DFT results

CuLiO2 (100) surface (C2/m, monoclinic), thickness t = 7.5 Å
functional: HSEsol
remark: doubtful: the step to a band edge, which was taken from another method's bands, may not hold here
valence band maximum below the vacuum level: 7.61 eV

Na3Cl2Br (I4/mmm), (110) surface, 8.6 Å film
functional: DFT (r2SCAN)
valence band maximum below the vacuum level: 6.84 eV

In3AlAs4 (Pm)
functional: HSE06@PBE
calculated band gap: 0.82 eV

tetragonal LaOCl (100) surface, thickness t = 12.4 Å
functional: HSE06+D3(BJ)-ATM
valence band maximum below the vacuum level: 6.53 eV

NiCoSi4 (R-3m, rhombohedral), neutral Co vacancy, 24-atom simulation cell, with respect to the elemental phases
functional: AM05
remark: doubtful: it includes the strain energy of another functional's geometry
formation energy: 3.21 eV

anti-CdCl2-type Cs2O
functional: DFT (LDA)
atomic volume: 30.7 Å³ per atom
observed: volume = 33.10 Å³/atom (diffraction)

α-cristobalite SiO2 (100) surface (P4_12_12, tetragonal), thickness t = 10.1 Å
functional: DFT-PBE
valence band maximum below the vacuum level: 6.74 eV
observed: SiO2 (amorphous): ionisation energy = 9.4 eV

NbTaO5 (Pmm2, orthorhombic), Hf dopant on a Ta site (5-fold site), 1 in every 4 substituted
functional: DFT-PBE
remark: doubtful
total spin magnetic moment of the cell: 0.257 μ_B
largest local spin magnetic moment μ_spin: 0.023 μ_B

face-centered cubic Mg, Ga on a lattice site, 1 in every 27 substituted
functional: DFT (r2SCAN)
substitutional energy: -0.26 eV

SnNiAuIn (P3m1, trigonal)
functional: MACE-MPA-0 (machine-learned potential)
lowest optical-branch frequency at the BZ center (negative for an imaginary mode): 82.59 cm^-1

MoGaAs (I4mm)
functional: DFT-PBEsol
atomic volume: 15.0 Å³ per atom

IrMn3, (0001) film, thickness ≈ 8 Å
functional: WC
work function Φ: 5.11 eV

TiWV2 (110) surface (Fm-3m, cubic), thickness t = 6.5 Å
functional: DFT-PBE
remark: doubtful: it includes the strain energy of another functional's geometry
specific surface energy: 2.36 J m⁻²

GaIn5N6 (10-10) surface (P31m, trigonal), thickness t = 5.2 Å
functional: hybrid DFT (HSE06)
calculated band gap: 1.16 eV

ZrHf2Se6 (P-3m1, trigonal), neutral Hf on the Zr site, 36-site supercell
functional: PBEsol0
calculated largest E_g near the Fermi energy: 1.395 eV
calculated HOMO-LUMO gap: 1.395 eV

Ti2BiNaO6 (R3, rhombohedral), In dopant on a Ti site (3-fold site), 1 in every 8 substituted
functional: DFT-PBEsol
total spin magnetic moment of the cell: 0.999 μ_B
largest local spin magnetic moment μ_spin: 0.149 μ_B

Sb2SeTe2 (R3m, rhombohedral), sheet, thickness of 2 layers
functional: DFT (LDA)
remark: doubtful
CBM depth below vacuum: 4.37 eV

SnCuLi2 (F-43m, cubic), Ni dopant on a Cu site, Ni doping level: 25%
functional: DFT (LDA)
remark: doubtful
density of states N(E) averaged over approximately E_F ± 0.4 eV: 0.334 states/eV per atom

PtCuO2 (Pmna), (110) surface, 6.6 Å film
functional: DFT (r2SCAN)
work function Φ: 5.08 eV

TaNbAl6 (Cmmm), neutral Al vacancy (site 1 of 3), under -0.75% of biaxial strain in the (010) plane ({001} on the underlying tetragonal axes), 32-atom cell, from the pure elements
functional: DFT-PBE
remark: doubtful: it includes the strain energy of another functional's geometry
formation energy: 1.96 eV

MgZnO2 (Pmn21), (100) surface, 4.9 Å film
functional: HSE06@PBE
calculated band gap: 3.98 eV
observed: MgZnO2 (alloy, P63mc): band gap = 4.5 eV (film)

AlInN2 (P3m1, trigonal)
functional: PET-MAD-S 1.6 (machine-learned potential)
atomic volume: 12.9 Å³ per atom

GaP (110) surface, thickness t = 9.7 Å
functional: DFT-PBE
specific surface energy: 0.76 J m⁻²
observed: surface energy = 1.9 J/m² (zinc-blende, (110) face)

PtS2 (P-3m1, trigonal), sheet, thickness of 2 layers
functional: rev-vdW-DF2
calculated smallest direct gap: 1.307 eV

PdSi (P2_13, cubic), As dopant on a Si site, 1 in every 16 substituted
functional: DFT (r2SCAN)
lattice parameter a: 4.864 angstrom
average distance from the dopant site to its 13 nearest neighbors: 2.864 angstrom
relative variation of the volume per atom: 1.198 %

NiCo2V3Si3 (P3m1, trigonal), neutral Si vacancy (next to 4 Co), 36-site supercell
functional: DFT-PBE
mean outward displacement of first-shell atoms from the defect site: -0.185 angstrom
displacement d_max of the most displaced host atom: 0.668 angstrom

Cu3AgCo (010) surface (Imm2, orthorhombic), thickness t = 5.4 Å
functional: DFT-PBEsol
work function Φ: 4.62 eV

Cd3Sc (P6_3/mmc, hexagonal), Lu dopant on a Sc site, 1 in every 6 substituted
functional: PET-OMat-S (machine-learned potential)
substitutional energy: 0.03 eV

InBiSb2Te6 (Cm, monoclinic), sheet, 1 layer thick
functional: DFT (LDA)
calculated band gap: 0.37 eV

Al4P3As (R3m), (11-20) surface, 7.8 Å film
functional: hybrid DFT (HSE06)
valence band maximum below the vacuum level: 6.13 eV

CdMgCl2Br2 (Cm, monoclinic), sheet, 1 layer thick
functional: PBEsol+D3(BJ)
calculated band gap: 3.71 eV

BaSi6N8O (Imm2), neutral Si vacancy (next to 3 N and 1 O), 32-atom cell
functional: DFT (r2SCAN)
total spin magnetic moment of the cell: 3.999 μ_B